* GaAlO3 (Pmn21), (100) surface, 7.7 Å film: HSEsol (remark: doubtful: the cells may differ in a second way, such as a distortion that only some of them made, so their differences needn't come from the stated change) calculated minimum vertical band gap 4.263 eV; vs experimental value: GaAlO3 (alloy, R-3c): band gap 6.45 eV (film, XPS energy-loss onset)
* MgZn₂O₃ (P3m1, No. 156), Mn dopant on a Zn site (site 1 of 4), on 1 of 12 sublattice sites: PBEsol total magnetic moment per cell 4.997 Bohr magnetons, max. atomic spin moment ms 4.273 Bohr magnetons
* bismuth triselenide, 2D sheet: PBEsol electron affinity (EA) 5.12 eV
* In₃Sr(0001) (P6₃/mmc, No. 194), 10.0 Å thick film: PBEsol surface formation energy 0.63 J/m2
* Ge₃C(112̄0) (P6̄m2, No. 187), 9.0 Å thick film: PBEsol average nearest-neighbor distance ⟨dNN⟩ 2.094 Å, extent of the slab's atomic coordinates along the surface normal 8.831 Å, shortest interatomic distance 1.354 Å
* Pt2Mo-type VNi2 (Immm), neutral V-on-Ni antisite, 27-atom cell, Ni-rich: r²SCAN E_f 1.65 eV
* TiGeSi(001) (C2/c, No. 15), 4.3 Å thick film: PBEsol E_vac − EF 4.00 eV
* PtNiGeSi(100) (Pmn2₁, No. 31), 5.3 Å thick film: PBEsol E_vac − EF 4.73 eV
* Ag₃Cu₃In₂ (Pmm2, No. 25): r²SCAN+rVV10 density of electronic states g(E) within roughly 0.4 eV on either side of the Fermi level 0.286 states/eV per atom
* Ru₂GeSi(100) (P2₁, No. 4), 9.5 Å thick film: PET-MAD-S 1.6+D3(BJ) (machine-learned potential) surface formation energy 2.41 J/m2
* MgZnO₂(100) (Pmn2₁, No. 31), 9.9 Å thick film: PBE average nearest-neighbor distance ⟨dNN⟩ 1.947 Å, extent of the slab's atomic coordinates along the surface normal 8.287 Å, shortest interatomic distance 1.888 Å
* HfTiSe₂Te₂ (P2/m, No. 10), 2D sheet, 2-layer-thick film: r²SCAN+rVV10 E_vac − EF 5.06 eV